formula  symmetry  system  method  remark  result  expt.
WHfNbO6  P1  -  PBEsol+DMFT  -  largest persistent d-electron local moment in the paramagnet 0.296 μB; largest instantaneous d-electron local moment 1.458 μB; quasi-particle mass in units of the bare band mass 1.178  -
BiSO3F  P21/m  -  HSE06  -  calculated min. direct gap 4.609 eV; Voigt–Reuss–Hill shear modulus 11.04 GPa; Hill Young's modulus EH 30.33 GPa; Hill-averaged Poisson ratio 0.374; longitudinal sound speed in the polycrystalline material 3.367 km/s; aggregate shear-wave velocity VS 1.512 km/s  -
Ga3InP2As2  No. 160  [0001], [1-100] shear strain component = +3.38%  PBEsol  without LO-TO splitting  highest Γ-point phonon frequency 356 cm^-1  -
Ca2GeO4  No. 55  -  PBEsol  -  V/N 11.7 A^3/atom  Ca2GeO4 (Pnma): volume = 14.46 Å³/atom (295 K, diffraction)